Computed values

Q: What does DFT (PBEsol) give for tetragonal Co4Sc3LaGe2Si2 (I4mm) (biaxial ε∥ = -2%, (001) plane)?
A: The mean atomic volume is 16.3 Å³/atom.

When WSBr4 (P21/c) is measured, the volume is 29.21 Å³/atom (diffraction).
Task: estimate the r²SCAN+D3(BJ) result for triclinic WSBr4 (P-1).
Answer: mean atomic volume 29.4 Å³/atom